{"formula": "Sc2O (001)", "sg": "I41/amd", "case": "12.0 Å thick", "xc": "MACE-MPA-0 (machine-learned potential)", "surface energy [J/m2]": 1.14}
{"formula": "HfTaPtS6", "sg": "Cm", "xc": "HSE06+D3(BJ)", "density of states within about 0.4 eV of the Fermi level [states/eV per atom]": 0.277}
{"formula": "GdBiO4", "sg": "P21/c", "case": "(001) surface, 7.7 Å film", "xc": "r2SCAN meta-GGA", "net magnetic moment [μB/atom]": 1.17}
{"formula": "Ta2WMn", "sg": "P4/mmm", "case": "(110) surface, 8.8 Å film", "xc": "DFT (PBEsol)", "surface energy [J/m2]": 3.12}
{"formula": "Bi3PS3", "sg": "P21/m", "case": "neutral vacant P site, 28-atom supercell, referenced to the pure elements", "xc": "optB88-vdW", "remark": "doubtful: it includes the strain energy of another functional's geometry", "formation energy [eV]": 1.19}
{"formula": "W2Sn2Te3S5", "sg": "P1", "xc": "DFT-LDA", "remark": "doubtful: it includes the strain energy of another functional's geometry", "energy of mixing from WSnTe4 and WSnS4 in the Cm structure [meV/atom]": 9.820}
{"formula": "Co2Cu2Al3", "sg": "Cm", "case": "neutral Al-on-Co antisite (13-fold site), 35-atom cell", "xc": "r2SCAN meta-GGA", "density of states within about 0.4 eV of the Fermi level [states/eV per atom]": 0.389, "spin polarisation near the Fermi level [%]": -33.29, "largest spin moment on one atom [μB]": 1.462}
{"formula": "ZrS", "case": "(100) thin film, thickness: approx. 9 Å", "xc": "TM", "work function [eV]": 3.30}
{"formula": "Mg5Ag6Al", "sg": "C2/m", "case": "Mg-site Sn (site 3 of 3), substituted fraction x = 1/10", "xc": "r²SCAN+SOC", "remark": "doubtful: it includes the strain energy of another functional's geometry", "substitution energy [eV]": 0.63}
{"formula": "2H β-CuCNS", "case": "Cu-site Hf, substituted fraction x = 1/8", "xc": "optB86b-vdW", "calculated widest gap near the Fermi level [eV]": 1.179, "calculated gap between filled and empty levels [eV]": 0.289, "experimental value": "undoped CuCNS (P63mc): band gap 3.6 eV"}
{"formula": "Mg2LaInSi", "sg": "I4mm", "xc": "PET-OMAD-S (machine-learned potential)", "remark": "without LO-TO splitting", "highest zone-center phonon frequency [cm-1]": 304}
{"formula": "Na3SbCo2O6 (010)", "sg": "C2/m", "case": "13.6 Å thick", "xc": "HISS", "largest spin moment on one atom [μB]": 2.719}